Simulation summary

Formula & Space group & Case & lab value & Method & Remark & Result \\
\hline
face-centered cubic iridium & - & - & Ir (Fm-3m): product of resistivity and mean free path = 3.8 10⁻¹⁶ Ω m² (film, 295 K, by Fuchs' model, Fuchs-Sondheimer fit of resistivity against thickness) & r2SCAN+D3(BJ) & - & electronic density of states near the Fermi level (within about 0.2 eV) 0.875 states/eV per atom; avg. Fermi velocity v$_F$ 8.204 10⁵ m/s; direction-averaged ω$_p$ 10.88 eV; product of resistivity and electron mean free path, averaged over directions 3.716 10⁻¹⁶ Ω m² \\
LaCoSi & P4/nmm & - & - & SOGGA & - & electronic density of states near the Fermi level (within about 0.2 eV) 0.506 states/eV per atom; spin polarisation near the Fermi level 36.97 %; largest atomic spin magnetic moment 0.347 μ_B \\
Sc$_2$AsSe & P6$_3$/mmc & keeping the Sc$_2$AsTe lattice & - & AM05 & - & electronic density of states near the Fermi level (within about 0.2 eV) 0.567 states/eV per atom \\
MgYAuGa & F$\bar{4}$3m & - & - & r2SCAN & doubtful & electronic density of states near the Fermi level (within about 0.2 eV) 0.317 states/eV per atom; avg. Fermi velocity v$_F$ 8.886 10⁵ m/s \\
MoV$_2$TaC$_4$ & Pmm2 & - & - & SOGGA & - & electronic density of states near the Fermi level (within about 0.2 eV) 0.471 states/eV per atom \\
MgHg$_2$O$_3$ & Immm & - & - & r2SCAN & doubtful: it relaxed to a cell whose proportions differ from the given one's by over 8% & electronic density of states near the Fermi level (within about 0.2 eV) 0.171 states/eV per atom \\
ordered ScZn$_2$Al$_{0.5}$Ga$_{1.5}$ & C222 & keeping the Y$_2$Zn$_4$AlGa$_3$ lattice & - & PBEsol & - & electronic density of states near the Fermi level (within about 0.2 eV) 0.270 states/eV per atom \\
ordered Sr$_{0.5}$Ca$_{1.5}$Zn & P4mm & - & - & PBEsol+SOC & - & electronic density of states near the Fermi level (within about 0.2 eV) 0.810 states/eV per atom \\
TiHfSb & I4/mmm & keeping the TiTaSb lattice & - & WC & - & electronic density of states near the Fermi level (within about 0.2 eV) 1.004 states/eV per atom \\
W$_3$NbC$_2$N$_2$ & Pmm2 & - & - & rVV10 & - & electronic density of states near the Fermi level (within about 0.2 eV) 0.280 states/eV per atom \\
Ti$_3$InO & Cmmm & - & - & r2SCAN & - & electronic density of states near the Fermi level (within about 0.2 eV) 0.672 states/eV per atom \\
BaIn$_2$ & Imma & under biaxial strain of +0.75% in the (001) plane & - & LDA & - & electronic density of states near the Fermi level (within about 0.2 eV) 0.231 states/eV per atom \\
FeB-type HfB & Pnma & - & - & optB88-vdW & - & electronic density of states near the Fermi level (within about 0.2 eV) 0.459 states/eV per atom \\
Ti$_3$WC$_3$N & R3m & - & - & r2SCAN+SOC & - & electronic density of states near the Fermi level (within about 0.2 eV) 0.336 states/eV per atom \\
Ti$_3$Sn & Pm$\bar{3}$m & - & - & HSE06 & - & electronic density of states near the Fermi level (within about 0.2 eV) 0.759 states/eV per atom; avg. Fermi velocity v$_F$ 2.595 10⁵ m/s \\
Y$_3$AuAl$_3$Ge$_2$ & P$\bar{6}$2m & - & - & optB88-vdW & - & electronic density of states near the Fermi level (within about 0.2 eV) 0.491 states/eV per atom \\